{"formula": "MnPtCu2", "sg": "P4/mmm", "case": "7.5 GPa", "xc": "DFT-LDA", "net magnetic moment μ [μB/atom]": 1.09}
{"formula": "MnCo2Pt5", "sg": "Cmmm", "xc": "DFT-LDA", "net magnetic moment μ [μB/atom]": 1.00}
{"formula": "UPtGa5", "sg": "P4/mmm", "xc": "PBEsol+SOC", "remark": "doubtful", "net magnetic moment μ [μB/atom]": 0.07}
{"formula": "CrSnS2", "sg": "R-3m", "case": "spin-parallel state", "xc": "WC", "net magnetic moment μ [μB/atom]": 0.72}
{"formula": "FeCo7", "sg": "Fm-3m", "xc": "r2SCAN meta-GGA", "net magnetic moment μ [μB/atom]": 1.92}
{"formula": "UFeS3", "sg": "Cmcm", "case": "+2.4% [001] uniaxial strain", "xc": "DFT-LDA", "net magnetic moment μ [μB/atom]": 0.40}
{"formula": "Fe2C (diiron carbide)", "sg": "I4/mcm", "case": "4 GPa", "xc": "r2SCAN meta-GGA", "net magnetic moment μ [μB/atom]": 1.52, "experiment": "Fe2C (ε) at ambient pressure: saturation moment per atom = 1.15 μB"}
{"formula": "UCu2Si2", "sg": "P4/nmm", "case": "(100) plane strained biaxially by +1%", "xc": "HSE06 hybrid DFT", "net magnetic moment μ [μB/atom]": 0.43, "experiment": "unstrained UCu2Si2 (I4/mmm): saturation moment per atom = 0.31 μB (single crystal, 4.2 K, magnetisation)"}
{"formula": "Ti3Ru", "sg": "Fm-3m", "xc": "BEEF-vdW", "net magnetic moment μ [μB/atom]": 0.58}
{"formula": "TiCr2NbO8", "sg": "C222", "case": "at 3 GPa", "xc": "DFT (PBEsol)", "net magnetic moment μ [μB/atom]": 0.42}
{"formula": "Ba2RuCoO6", "sg": "C2/m", "case": "on the lattice of Sr2RuCoO6", "xc": "DFT (PBEsol)", "net magnetic moment μ [μB/atom]": 0.36}
{"formula": "AgBa2Fe2N3", "sg": "Cc", "xc": "DFT-LDA", "net magnetic moment μ [μB/atom]": 0.00}
{"formula": "PdCrTe4", "sg": "P2/m", "xc": "vdW-DF-cx", "net magnetic moment μ [μB/atom]": 0.44}
{"formula": "WCo5", "sg": "Cmmm", "xc": "DFT-LDA", "net magnetic moment μ [μB/atom]": 0.59}
{"formula": "Ta5Mn4Co", "sg": "P4/mmm", "xc": "PBEsol+SOC", "net magnetic moment μ [μB/atom]": 0.15}
{"formula": "YMnC2", "sg": "Cmcm", "case": "spin spiral, turn angle 90°", "xc": "HSE06 hybrid DFT", "net magnetic moment μ [μB/atom]": 0.00}